Pt3CoO6 (space group #65) by DFT (PBEsol) (remark: not the ground state) -> calculated bandgap energy 0.0 eV
Zn2BeMgTe4 (space group #160) by HISS -> calculated bandgap energy 3.0 eV
FeInB2O6 (space group #148), +1% [11-20] uniaxial strain by r²SCAN+rVV10 (remark: not the ground state) -> calculated bandgap energy 1.7 eV
Sc4C3 (space group #220) by DFT (PBEsol) -> calculated bandgap energy 0.2 eV
niobium monosulfide (space group #109) by optB86b-vdW -> calculated bandgap energy 0.0 eV
Zn2Cd3S4Se (space group #160), under uniaxial strain of -1.5% in the [11-20] direction, other dimensions fixed by HSE06 hybrid DFT -> calculated bandgap energy 1.7 eV
In2Al3As4Bi (space group #160) by HSE06 hybrid DFT -> calculated bandgap energy 0.4 eV
SnAuNi2 (space group #225) by DFT-LDA -> calculated bandgap energy 0.0 eV
Zn2STe (space group P3m1), +1.5% uniaxial strain along [0001] by sX-LDA -> calculated bandgap energy 0.9 eV; vs measured: unstrained ZnS0.5Te0.5 (alloy): band gap = 2.36 eV
AuRb2Br (space group #123) by HSE12s -> calculated bandgap energy 1.7 eV
Hg4MgS5 (space group #119) by HISS -> calculated bandgap energy 1.4 eV
LaPt2Mg2 (space group P4/mmm) by MS2 -> calculated bandgap energy 0.0 eV
Hg2Cd4Se4TeS (space group #8) by r²SCANh+SOC -> calculated bandgap energy 0.7 eV
SrMgSi3 (space group I-4m2) by HSE06 hybrid DFT -> calculated bandgap energy 0.0 eV
Ga3AlP2As2 (space group Cmm2) by DFT-LDA -> calculated bandgap energy 1.2 eV
Al5N2P3 (space group R3m) by BLYP (remark: doubtful: the gap is so narrow that the bands may be crossed or inverted) -> calculated bandgap energy 0.0 eV
theta-alumina, +2% (001) biaxial strain, out-of-plane dimension fixed by r2SCAN meta-GGA -> calculated bandgap energy 5.2 eV; vs measured: unstrained Al2O3 (θ, C2/m): band gap = 7.4 eV
ZnCaRb2F6 (space group #225) by DD-RSH-CAM -> calculated bandgap energy 12.1 eV
Y3Co2Ga (space group P4/mmm), on the lattice of Sc3Co2Ga by DFT (PBEsol) -> calculated bandgap energy 0.0 eV
Al3Ga2PAs4 (space group #160) by r2SCAN meta-GGA -> calculated bandgap energy 1.5 eV
scheelite-type scandium vanadate (space group #88), +1.5% (001) biaxial strain, out-of-plane dimension fixed by r²SCAN+rVV10 -> calculated bandgap energy 2.7 eV; vs measured: unstrained ScVO4 (I41/amd): optical gap = 3.49 eV (77 K, lowest band of the luminescence excitation spectrum)
Nb5V2 (space group R-3m) by HISS -> calculated bandgap energy 0.0 eV
In5P2As3 (space group #119) by r2SCAN meta-GGA -> calculated bandgap energy 0.4 eV; vs measured: In5P2As3 (alloy, F-43m): band gap = 0.79 eV (film, 77 K, photoluminescence)
Fe7Co2 (space group #162) by r2SCAN meta-GGA -> calculated bandgap energy 0.0 eV
Ta4As5P3 (space group #1) by HISS -> calculated bandgap energy 0.0 eV
cristobalite-like germanium diselenide (space group #122) by DFT (PBEsol) -> calculated bandgap energy 1.3 eV; vs measured: GeSe2 (amorphous): optical gap = 2.2 eV (optical absorption)
FeEu2H6 (space group #225), -0.5% (001) biaxial strain by r2SCAN meta-GGA (remark: doubtful: the gap is so narrow that the bands may be crossed or inverted) -> calculated bandgap energy 0.1 eV
fcc gold, +3% [001] uniaxial strain by HSE06 hybrid DFT -> calculated bandgap energy 0.0 eV; vs measured: unstrained Au (Fm-3m): band gap = 0 eV (a metal, no gap)
Na2BrCl (space group #129), periodic 4/4 multilayer by TASK -> calculated bandgap energy 7.8 eV
BiY2Te (space group #166) by HSE06 hybrid DFT -> calculated bandgap energy 0.0 eV
Zn4MgSSe4 (space group #160) by HSE06 hybrid DFT -> calculated bandgap energy 2.6 eV
TlHF2 (space group R-3m) by vdW-DF3-opt2 -> calculated bandgap energy 3.5 eV